DFT results

1. Sb2CuTe4 (P3m1), on the lattice of Sb2AgTe4: rev-vdW-DF2 mean density of states in a window of roughly ±0.2 eV centred on E$_F$ 0.491 states/eV per atom
2. tetragonal zinc phosphide, -2% equibiaxial strain in (001): HSE a 7.927 Å, c lattice constant 11.62 Å, ρ 4.696 g cm⁻³, average nearest-neighbor distance ⟨d$_{NN}$⟩ 2.351 Å, minimum first-shell distance around P 2.319 Å, maximum first-shell P–neighbour separation r$_{max}$ 2.576 Å; vs measured: unstrained Zn3P2 (P42/nmc): density 4.55 g/cm³ (288 to 298 K); unstrained Zn3P2 (tetragonal, P42/nmc): a = 8.097, c = 11.45 Å
3. Sb$_3$Sc$_2$Y (I4/mmm): GGA-PBEsol (remark: without LO-TO splitting) highest optical phonon frequency at Γ 214 cm⁻¹
4. Fe$_9$Ge (C2/m): GGA-PBEsol a 11.95 Å, lattice parameter b 3.978 Å, c lattice constant 4.879 Å, ρ 8.553 g cm⁻³, average nearest-neighbor distance ⟨d$_{NN}$⟩ 2.416 Å, cell angle beta (conventional cell) 105.7 degrees; vs measured: Fe0.9Ge0.1 (α solid solution, Im-3m): density 7.97 g/cm³ (heat treated at 1000 C)
5. CrN$_5$Ti$_4$ (R$\bar{3}$m): BEEF-vdW magnetic moment per atom 0.23 Bohr magnetons per atom
6. Au$_4$BaSn$_4$Sr (P4mm): TM (remark: doubtful: it includes the strain energy of another functional's geometry) formation energy per atom -0.59 eV/atom
7. Ge$_2$LaPdPt (I$\bar{4}$m2), using the CaPdPtGe$_2$ cell parameters: PBEsol+DMFT maximum long-time d-shell magnetic moment in the paramagnetic phase 0.013 μ_B, maximum instantaneous local moment of a d shell 0.745 μ_B, effective mass enhancement 1.007
8. C$_5$H$_5$BrClN (Pca2$_1$), pressurized to 1 GPa: r2SCAN+D3(BJ) theoretical VBM–CBM gap 3.08 eV
9. bismuth niobate (C2/c), -1.5% equibiaxial strain in (010): r²SCAN theoretical VBM–CBM gap 2.88 eV; vs measured: BiNbO4 (Pnna): optical gap 3.08 eV (at an unstated temperature, by diffuse reflectance, on a polycrystal)
10. GeO$_4$Pb (Cmmm): DFT-LDA formation energy per atom -1.51 eV/atom
11. Co$_5$CrCu$_2$ (I4/mmm): AM05 (remark: doubtful) mean density of states in a window of roughly ±0.2 eV centred on E$_F$ 1.281 states/eV per atom, spin polarisation near the Fermi level -58.69 %, largest atomic spin magnetic moment 1.841 μ_B
12. Cs2MnBr4 (I4/mmm): r²SCAN (remark: not the ground state) bulk modulus 18 GPa